Calculated properties

Crystal  Space group  System  observed  Theory  Remark  Result
Hf2GaSb3  P-4m2  -  -  PET-OMAD-S (machine-learned potential)  -  enthalpy of formation -0.51 eV/atom
Cu<sub>2</sub>HgSiS<sub>4</sub>  No. 121  -  -  DFT (LDA)  -  mean atomic volume 18.2 Å³ per atom
LaAgCdSb<sub>2</sub>  No. 156  at 3 GPa  -  DFT (r2SCAN)  without LO-TO splitting  highest optical phonon frequency at Γ 154 cm-1
GaI<sub>2</sub>  No. 12  -  GaI2 (R3c): volume = 39.97 Å³/atom (diffraction)  r²SCAN+D3(BJ)  doubtful: it relaxed to a cell whose proportions differ from the given one's by over 8%  mean atomic volume 41.8 Å³ per atom
MgInAlO<sub>4</sub>  No. 160  +3% uniaxial strain along [0001]  -  hybrid DFT (HSE06)  -  calculated smallest valence-to-conduction band gap at the same k-point 4.426 eV
Rb<sub>3</sub>LuBr<sub>6</sub>  No. 148  -  -  HISS  -  electron effective mass 0.39 m0
Na2LaTlI6  R3  at 2 GPa  -  DFT (r2SCAN)  -  a 7.900 Å; lattice constant c 21.56 Å; volumetric mass density 4.920 g/cc; average nearest-neighbor distance ⟨d<sub>NN</sub>⟩ 3.097 Å; shortest bond length from Na to its first coordination sphere 3.057 Å; longest Na–X distance (X = first-shell neighbor) 3.149 Å
Ti<sub>2</sub>AlSi  No. 123  -  -  N12  -  mean atomic volume 14.6 Å³ per atom
In<sub>3</sub>SbSe<sub>2</sub>  No. 139  -  -  hybrid DFT (HSE06)  without LO-TO splitting  highest optical phonon frequency at Γ 157 cm-1
Ga<sub>2</sub>AlB<sub>2</sub>N<sub>5</sub>  No. 44  at 6 GPa  -  r²SCAN+rVV10  -  mean atomic volume 8.6 Å³ per atom
ScZrBi  No. 139  -  -  r²SCAN+SOC  -  mean atomic volume 24.2 Å³ per atom
VW2N3  Cm  on the lattice of TaW2N3  -  hybrid DFT (HSE06)  -  density of states within about 0.2 eV of the Fermi energy 0.485 states/eV per atom